First-principles data

The (211) surface of MgGaVO4 [P4122] was studied in r2SCAN+U (remark: may be polar), where its surface energy equals 1.72 J/m2.
The (10-1) surface of Ba24Sr11CrO36 [Pm] was studied in r2SCAN, where its surface energy equals 0.42 J/m2.
Y27AsN26 [Fm-3m] was studied in r2SCANh, where its density equals 5.83 g/cm³ and its energy above competing phases equals 54 meV/atom.
Within r2SCAN+U, InGa7Ti8F48 [P-1] is found to have a bulk modulus of 29 GPa.
Within r2SCAN+rVV10, Na2GeSe3 [P21/c] is found to have a calculated least direct gap of 2.16 eV. Experimentally, Na2GeSe3 (P21/c) has a band gap of 2.6 eV (absorption edge in optical transmission).
pyrochlore Y2Ti2O7 [Fd-3m] was studied in HSEsol, where its volume equals 11.3 Å³/atom. In experiments on it, the volume is 11.70 Å³/atom (293 K, diffraction).
CdSb2S4 [C2/m] was studied in r2SCAN+rVV10, where its density equals 4.27 g/cm³, its energy above competing phases equals 26 meV/atom and its cohesive energy equals 3.17 eV/atom.
Within r2SCAN+rVV10, ThTcBr [R-3m] is found to have a bulk modulus of 44 GPa.
cubic antiperovskite Ca3PN was studied in HSE06, where its formation energy equals -1.07 eV/atom.
The (0001) surface of HfGa8C7 [R-3m] was studied in r2SCAN (remark: on (0001), next to Ga), where its barrier to splitting gaseous H2 in r2SCAN equals 0.422 eV, its transition-state energy for splitting H2 in r2SCAN equals 0.42 eV and its energy of H2's fragments side by side in r2SCAN equals -0.64 eV.
Within r2SCAN+rVV10, CdAlSbTe [Pmm2] is found to have a magnetic moment of 0.00 μB/atom.
Within r2SCAN, the (111) surface of TaZn3 [Pm-3m] is found to have a work function of 4.42 eV.